DFT results

InGaS2 (P-6m2) / HSE06@PBE / theoretical maximum bandgap in the neighbourhood of the Fermi energy 1.820 eV / theoretical energy separation between the highest filled and lowest empty states 1.820 eV
trigonal In₂Ga₃AlP₆ (P3m1), neutral vacant gallium site (site 3 of 3), 36-atom cell / GGA-PBEsol / theoretical maximum bandgap in the neighbourhood of the Fermi energy 0.730 eV / theoretical energy separation between the highest filled and lowest empty states 0.000 eV
tetragonal ordered In₀.₅Al₀.₅Sb (P-4m2), neutral indium antisite on the aluminum site, 32-atom cell / B3LYP / theoretical maximum bandgap in the neighbourhood of the Fermi energy 1.879 eV / theoretical energy separation between the highest filled and lowest empty states 1.879 eV
tetragonal perovskite PbTiO₃, neutral vacant lead site, under +0.5% of biaxial strain in the (001) plane, 30-atom cell / rSCAN / theoretical maximum bandgap in the neighbourhood of the Fermi energy 2.405 eV / theoretical energy separation between the highest filled and lowest empty states 0.000 eV
cubic AlF₃ / GGA-PBE / theoretical maximum bandgap in the neighbourhood of the Fermi energy 7.410 eV / theoretical energy separation between the highest filled and lowest empty states 7.410 eV; vs experimental value: AlF3 (R-3c): band gap = 11.0 eV (approximate value)
magnesite (MgCO3) (R-3c), B substituting for C, 12.5% B / HSE06@PBE / theoretical maximum bandgap in the neighbourhood of the Fermi energy 5.802 eV / theoretical energy separation between the highest filled and lowest empty states 1.180 eV / M_tot per cell 1 Bohr magnetons / largest single-site spin moment (m_max) 0.156 Bohr magnetons
InScGa2O6 (R3) / HSE06+D3(BJ)-ATM / theoretical maximum bandgap in the neighbourhood of the Fermi energy 4.559 eV / theoretical energy separation between the highest filled and lowest empty states 4.559 eV
rhombohedral ordered Mg₀.₅Zn₀.₅Se (R-3m), selenium-site bromine, 1 in 26 / r2SCAN+rVV10 / theoretical maximum bandgap in the neighbourhood of the Fermi energy 0.921 eV / theoretical energy separation between the highest filled and lowest empty states 0.000 eV
monoclinic LaBr₂Cl (Pm) / PBEsol0 / theoretical maximum bandgap in the neighbourhood of the Fermi energy 5.498 eV / theoretical energy separation between the highest filled and lowest empty states 5.498 eV
rhombohedral NaYS₂ (R-3m), neutral interstitial sulfur, 28-atom cell / DFT-LDA / theoretical maximum bandgap in the neighbourhood of the Fermi energy 2.018 eV / theoretical energy separation between the highest filled and lowest empty states 2.018 eV; vs experimental value: NaYS2 (R-3m): optical gap = 4.01 eV (at room temperature, from photoluminescence excitation spectra, on an Eu-doped single crystal)
orthorhombic BN (Fmm2) / rev-vdW-DF2 / theoretical maximum bandgap in the neighbourhood of the Fermi energy 3.351 eV / theoretical energy separation between the highest filled and lowest empty states 3.351 eV; vs experimental value: BN (hexagonal, P63/mmc): band gap = 5.9 eV (direct)
orthorhombic Rb₂MnS₂ (Ibam), neutral hydrogen interstitial, 30-atom cell / GGA-PBE (remark: not the ground state) / theoretical maximum bandgap in the neighbourhood of the Fermi energy 0.855 eV / theoretical energy separation between the highest filled and lowest empty states 0.855 eV
tetragonal Si (I4₁/amd), substitutional indium, under +1% of biaxial strain in the (001) plane, 1 in 54 / GFN1-xTB (tight binding) / theoretical maximum bandgap in the neighbourhood of the Fermi energy 0.237 eV / theoretical energy separation between the highest filled and lowest empty states 0.000 eV; vs experimental value: undoped Si (phase not stated): band gap = 1.12 eV (298 K, indirect, bulk)
WMoS2Se2 (P3m1), Te substituting for S (next to 3 Mo), 1 in 8 / GGA-PBEsol / theoretical maximum bandgap in the neighbourhood of the Fermi energy 0.685 eV / theoretical energy separation between the highest filled and lowest empty states 0.685 eV; vs experimental value: WMoS2Se2 (alloy, P63/mmc): optical gap = 1.74 eV (nanostructure, UV-Vis absorbance)
BeBr2 (Ibam), Se substituting for Br, 1 in 20 / HSE / theoretical maximum bandgap in the neighbourhood of the Fermi energy 3.878 eV / theoretical energy separation between the highest filled and lowest empty states 2.288 eV / M_tot per cell 1 Bohr magnetons / largest single-site spin moment (m_max) 0.528 Bohr magnetons
zinc-blende Si₀.₅Ge₀.₅ (F-43m) / DFT-LDA / theoretical maximum bandgap in the neighbourhood of the Fermi energy 0.486 eV / theoretical energy separation between the highest filled and lowest empty states 0.486 eV; vs experimental value: Si0.5Ge0.5 (alloy, amorphous): optical gap = 1.45 eV (film, hydrogenated a-Si,Ge:H, about 50 at.% Ge, glow discharge, Tauc plot)
trigonal In₂Ga₆Se₅S₃ (P3m1), neutral vacant selenium site (site 5 of 5), 48-atom cell / HSE06@PBE / theoretical maximum bandgap in the neighbourhood of the Fermi energy 1.002 eV / theoretical energy separation between the highest filled and lowest empty states 1.002 eV
ZrHfO4 (P-4m2), Ta substituting for Hf, 1 in 4 / PBE0 / theoretical maximum bandgap in the neighbourhood of the Fermi energy 4.240 eV / theoretical energy separation between the highest filled and lowest empty states 1.706 eV / M_tot per cell 0.996 Bohr magnetons / largest single-site spin moment (m_max) 0.717 Bohr magnetons
defect chalcopyrite CdAl2Te4 (I-4), Sb substituting for Cd, 1 in 5 / HSE / theoretical maximum bandgap in the neighbourhood of the Fermi energy 0.873 eV / theoretical energy separation between the highest filled and lowest empty states 0.753 eV / M_tot per cell 1 Bohr magnetons / largest single-site spin moment (m_max) 0.217 Bohr magnetons
anatase-type SnO₂, oxygen-site fluorine, 1 in 20 / GGA-PBEsol / theoretical maximum bandgap in the neighbourhood of the Fermi energy 1.107 eV / theoretical energy separation between the highest filled and lowest empty states 0.000 eV; vs experimental value: SnO2 (P42/mnm): band gap = 3.5 eV (n-type electrode)
tetragonal Hf₂ZrTiO₈ (I-4), neutral vacant titanium site, 48-atom cell / HSE / theoretical maximum bandgap in the neighbourhood of the Fermi energy 2.158 eV / theoretical energy separation between the highest filled and lowest empty states 2.012 eV / M_tot per cell 4 Bohr magnetons / largest single-site spin moment (m_max) 0.785 Bohr magnetons
chalcopyrite LiInSe₂, neutral vacant selenium site, 32-atom cell / HSE06@PBE / theoretical maximum bandgap in the neighbourhood of the Fermi energy 2.439 eV / theoretical energy separation between the highest filled and lowest empty states 2.439 eV; vs experimental value: undoped LiInSe2 (orthorhombic, Pna21): band gap = 2.86 eV (direct)
tetragonal ordered W₀.₅Mo₀.₅O₃ (P4/n) / GGA-PBEsol / theoretical maximum bandgap in the neighbourhood of the Fermi energy 0.842 eV / theoretical energy separation between the highest filled and lowest empty states 0.842 eV
SnO, neutral vacant tin site in a sheet, 36-atom cell / PBE+D3 / theoretical maximum bandgap in the neighbourhood of the Fermi energy 2.861 eV / theoretical energy separation between the highest filled and lowest empty states 0.000 eV
rhombohedral Li₂NbBiO₆ (R-3) / r²SCAN / theoretical maximum bandgap in the neighbourhood of the Fermi energy 1.905 eV / theoretical energy separation between the highest filled and lowest empty states 1.905 eV
zinc-blende BeSe (F-43m), neutral Se interstitial, 54-atom cell / HSE / theoretical maximum bandgap in the neighbourhood of the Fermi energy 2.670 eV / theoretical energy separation between the highest filled and lowest empty states 2.670 eV; vs experimental value: undoped BeSe (F-43m): band gap = 4.2 eV
BaMn2Sb2 (I4/mmm), neutral Sb vacancy, 25-atom cell / PBE0 / theoretical maximum bandgap in the neighbourhood of the Fermi energy 0.933 eV / theoretical energy separation between the highest filled and lowest empty states 0.933 eV / M_tot per cell 1 Bohr magnetons / largest single-site spin moment (m_max) 4.447 Bohr magnetons; vs experimental value: undoped BaMn2Sb2 (tetragonal ThCr2Si2-type, I4/mmm): band gap = 0.41 eV (four-probe electrical resistivity)
Cs2LiGaH4F2 (C2/m) / GGA-PBEsol / theoretical maximum bandgap in the neighbourhood of the Fermi energy 2.337 eV / theoretical energy separation between the highest filled and lowest empty states 2.337 eV
monoclinic SnGe₂O₆ (C2/c) / r2SCAN+D3(BJ) / theoretical maximum bandgap in the neighbourhood of the Fermi energy 3.063 eV / theoretical energy separation between the highest filled and lowest empty states 3.063 eV
thiogallate-type CdAl₂S₄, aluminum-site silicon (site 1 of 2), 10% Si / WC / theoretical maximum bandgap in the neighbourhood of the Fermi energy 2.584 eV / theoretical energy separation between the highest filled and lowest empty states 0.000 eV; vs experimental value: undoped CdAl2S4 (I-4): band gap = 3.82 eV (single crystal, 295 K, transmittance and reflectance)
monoclinic MgBe₃O₄ (Cm) / GGA-PBE / theoretical maximum bandgap in the neighbourhood of the Fermi energy 5.486 eV / theoretical energy separation between the highest filled and lowest empty states 5.486 eV
6H-ZnSe (P6₃mc), zinc-site aluminum (site 1 of 3), 1 in 18 / GGA-PBEsol / theoretical maximum bandgap in the neighbourhood of the Fermi energy 1.086 eV / theoretical energy separation between the highest filled and lowest empty states 0.000 eV; vs experimental value: undoped ZnSe (F-43m): band gap = 2.82 eV